According to SCAN, Ti$_{3}$Fe$_{4}$Sn in P4/mmm, #123 has a volume of 13.1 Å³ per atom.
According to DFT (r2SCAN), ScCu$_{2}$Zn in P4/mmm, #123 has an elastic Debye temperature of 343.2 K.
According to BEEF-vdW, Mn5Sn2Si in Cmmm has a theoretical band gap of 0.00 eV.
At the DFT (LDA) level, C6H4Br2S in P21/c (at 0.5 GPa) (remark: doubtful) shows an electron effective mass of 5.23 electron masses.
At the DFT (LDA) level, MnAl in Pm-3m (spins parallel) shows a magnetic moment of 0.86 μB per atom.
At the DFT (LDA) level, RbTe in Pbam, #55 shows a hole mass (harmonic mean over directions) of 0.544 m_e.
At the DFT (LDA) level, Zr2Nb2Si3 in C2/m shows a density of states within about 0.2 eV of the Fermi level of 0.454 states/eV per atom.
At the r2SCAN+rVV10 level, ZrTi$_{2}$Pt$_{2}$NiGe$_{3}$ in P1, #1 (ordered P1 structure with 56% unlike-atom pairs) shows a theoretical band gap of 0.88 eV.
According to HISS, Sb$_{2}$InSn in P4/mmm, #123 ((001) biaxial strain, ε = -1%) has a theoretical band gap of 0.00 eV.
At the vdW-DF2 level, Co$_{2}$AlSi$_{2}$ in P-3m1, #164 ([1-100], [11-20] shear strain component = +2.25%) shows a density of states within about 0.2 eV of the Fermi level of 0.292 states/eV per atom.
At the DFT (r2SCAN) level, CoNi in C2/m, #12 shows a density of states within about 0.2 eV of the Fermi level of 0.855 states/eV per atom, a mean Fermi velocity of 3.363 10⁵ m/s, a spin polarisation near the Fermi level of -69.88 %, a largest spin moment on one atom of 1.967 μB and an energy relative to the P4/nmm structure of 5.59 meV/atom. In experiments on CoNi (Fm-3m), the ordered moment is 1.8 μB (for Co, neutron diffraction).
According to DFT (r2SCAN), Gd$_{3}$Pb$_{7}$ in Cmmm, #65 (keeping the Gd$_{3}$Sn$_{7}$ lattice) has a density of states within about 0.2 eV of the Fermi level of 0.401 states/eV per atom, a spin polarisation near the Fermi level of -4.59 % and a largest spin moment on one atom of 7.155 μB.
At the r2SCAN+rVV10 level, Ge$_{3}$Bi$_{2}$Te$_{6}$ in R3m, #160 (uniaxial [11-20] strain of +1.5%) shows a lattice constant a of 4.242 Å, a lattice constant c of 64.34 Å, a density of 6.899 g/cm³, a mean distance to the nearest neighbour of 2.931 Å, a shortest distance from Bi to its first shell of neighbours of 3.035 Å and a longest distance from Bi to its first shell of neighbours of 3.254 Å. In experiments on unstrained Ge3Bi2Te6 (R3m), the density is 7.15 g/cm³ (directly measured density). In experiments on unstrained Ge3Bi2Te6 (R3m), a = 4.21, c = 61 Å (diffraction).
According to MACE-MPA-0 (machine-learned potential), InAl$_{5}$AsSb$_{5}$ in P3m1, #156 has a formation energy of -0.18 eV per atom.
According to r2SCAN+D3(BJ)-ATM, Li$_{10}$Zn$_{4}$O$_{9}$ in P4$_{2}$/nmc, #137 ((001) biaxial strain, ε = +1%) has an electron effective mass of 0.52 electron masses.
At the DFT (r2SCAN) level, Ir8Co in I4/mmm shows a bulk modulus of 366 GPa.
At the DFT-PBEsol level, Ga$_{7}$P$_{5}$Sb$_{2}$ in R3m, #160 ((10-10) biaxial strain, ε = +0.75%) shows a strain normal to the (10-10) plane of -0.594 %.
At the hybrid DFT (HSE06) level, CoAu$_{3}$In$_{2}$ in Cm, #8 shows a magnetic moment of 0.29 μB per atom.
According to DFT (r2SCAN), epsilon-Ni$_{3}$N (uniaxial [1-100] strain of +0.5%) has a volume of 9.6 Å³ per atom.
According to optB86b-vdW, Zr$_{2}$Ga$_{3}$ in Cmcm, #63 (remark: doubtful: it includes the strain energy of another functional's geometry) has a formation energy of -0.57 eV per atom.
According to r2SCAN+rVV10, ScTiCu in P-62m has a formation energy of -0.08 eV per atom.
At the TM level, SnBrI in Pnma, #62 shows a theoretical band gap of 2.41 eV.
According to rev-vdW-DF2, CoTeCl in C2/m, #12 has a theoretical smallest direct gap of 0.534 eV.
At the rVV10 level, Pd$_{2}$Se$_{3}$ in R-3m, #166 shows a volume of 20.3 Å³ per atom.
At the MACE-MPA-0+D3(BJ) (machine-learned potential) level, CsRbLi$_{2}$SiO$_{4}$ in P-1, #2 shows a formation energy of -2.40 eV per atom.
According to HISS, Fe$_{5}$Al$_{3}$ in Cmmm, #65 (remark: doubtful: the cells may be in different spin or electronic states, so their differences needn't come from the stated change) has a magnetic moment of 1.55 μB per atom.
At the hybrid DFT (HSE06) level, Sc$_{4}$GaC$_{2}$Bi in P-6m2, #187 shows a volume of 18.0 Å³ per atom.
According to TM, MoPd9Au2 in I4/mmm has a theoretical band gap of 0.00 eV.
According to r2SCAN+SOC, Ba$_{2}$CuPd$_{3}$Zn$_{4}$ in C222, #21 has a theoretical band gap of 0.00 eV.
According to DFT (r2SCAN), CoAsO$_{4}$ in Pnc2, #30 (remark: doubtful: it includes the strain energy of another functional's geometry) has a formation energy of -1.30 eV per atom.
At the DFT (LDA) level, IrPd$_{2}$Ge$_{4}$ in P-1, #2 (uniaxially strained by +2% along [001], zero transverse strain) shows a theoretical band gap of 0.00 eV.
According to DFT-PBEsol, La6InSe8 in Fm-3m has a Poisson's ratio (Hill average) of 0.315, a longitudinal speed of sound in a polycrystal of 4.030 km/s, a transverse speed of sound in a polycrystal of 2.093 km/s and an elastic Debye temperature of 227.3 K.